compound, space group, functional, result, lab value
Ca2TiF6, I4/mmm, HSE06, calculated minimum vertical gap between the valence and conduction bands 3.48 eV, -
Ag2PdBr6, C2/m, HSEsol, calculated minimum vertical gap between the valence and conduction bands 0.74 eV; ρ 5.17 g/cm3, -
AlHTe, R-3, r2SCAN, volume per atom 25.4 Å³ per atom, -
rhombohedral Ba2NiNbO6, R-3m, r2SCAN, formation energy per atom -2.69 eV atom⁻¹, -
CsCl-type TlI, Pm-3m, HSE06+D3, volume per atom 35.5 Å³ per atom, volume = 36.99 Å³/atom (diffraction)
SrZn2, P-62m, r2SCAN, net spin moment 0.08 μB/atom, -
monoclinic K3AgCoO4, C2, r2SCAN, volume per atom 21.6 Å³ per atom, -
MnFeCr2O8, Pmma, r²SCAN+U, formation energy per atom -1.78 eV atom⁻¹, -
trigonal LaZrSbO6, P312, r2SCAN, formation energy per atom -2.92 eV atom⁻¹, -
monoclinic Al3PSe3, Cm, DD-RSH-CAM with spin-orbit coupling, calculated DD-RSH-CAM minimum direct gap minus fundamental gap 0.14 eV, -
Bi2Th3O7Se2, P-3m1, r²SCAN+rVV10, formation energy per atom -2.98 eV atom⁻¹, -
cubic LuPd3(111) slab, Pm-3m, r2SCAN, vacuum work function 4.21 eV, -
EuRh2Ge2, I4/mmm, r2SCAN, max. atomic moment 6.77 Bohr magnetons; magnetisation μ0M 0.89 T; magnitude of the spin polarisation of the Fermi-level density of states 43 %; energy by which FM order is favored over the best competing order 4 meV per magnetic atom, -
trigonal Li2SrCaBi2, P-3m1, r2SCAN, shear modulus of elasticity 27 GPa; Young's modulus 63.8 GPa, -
tetragonal NaYSF2, P4mm, r2SCAN, volume per atom 17.8 Å³ per atom, -
orthorhombic PbSbO2Br, Cmcm, r²SCAN+rVV10, bulk modulus K 56 GPa, -
tetragonal RbCa2Ta3O10, P4/mmm, PBE, volume per atom 14.8 Å³ per atom, volume = 13.99 Å³/atom (diffraction)
monoclinic Sr2CaMoO6, P21/c, DD-r²SCANH with spin-orbit coupling, offset of the lowest direct gap above the band gap computed with DD-r²SCANH 0.04 eV, -
triclinic CoCr2O8, P-1, r²SCAN+U, formation energy per atom -1.29 eV atom⁻¹, -
hexagonal Gd2C, P63/mmc, PBE, net spin moment 4.92 μB/atom, "Gd2C (anti-CdCl2-type layered rhombohedral, R-3m): saturation moment per atom = 5.2 μB (single crystal, 2 K, vibrating sample magnetometry)"
LiSi2BO6, P1, "r²SCAN, static, by perturbation theory", static powder SHG coefficient 0.37 pm/V; max. static d_eff (all polarizations parallel) 0.53 pm/V, -
CsRbCr2Br6, P4/mmm, r²SCAN+rVV10, max. atomic moment 3.65 Bohr magnetons; magnetisation μ0M 0.32 T; magnitude of the spin polarisation of the Fermi-level density of states 100 %; energy by which FM order is favored over the best competing order 72 meV per magnetic atom, -
orthorhombic RaTiS3, Cmc21, r²SCAN+rVV10, net spin moment 0.00 μB/atom, -
KNbCl6, I-4, evGW0 from PBE, smallest direct gap from eigenvalue self-consistent GW0 4.89 eV, -
CdTl2C6Se2, P63mc, r²SCAN+rVV10, bulk modulus K 60 GPa, -
rhombohedral ordered Cs1.5Rb0.5O, R-3m, r2SCAN, formation energy per atom -1.09 eV atom⁻¹, -
half-Heusler MnRuSb, -, r2SCAN, formation energy per atom -0.18 eV atom⁻¹, -
monoclinic Li2Ti2WOF14, Cc, r²SCAN+rVV10, ρ 3.99 g/cm3; signed distance to the hull of all other phases (positive above) 64 meV per atom; cohesive energy per atom 5.13 eV atom⁻¹, -
triclinic C10S4Cl4, P-1, r²SCAN+D4, volume per atom 17.4 Å³ per atom, -
orthorhombic ScNiAl2, Cmcm, r2SCAN, shear modulus of elasticity 73 GPa; Young's modulus 180 GPa, -
hexagonal LaAuSi, P-6m2, r2SCAN, formation energy per atom -0.93 eV atom⁻¹, -
orthorhombic Mn2GeP, Pmma, r2SCAN, net spin moment 1.57 μB/atom, -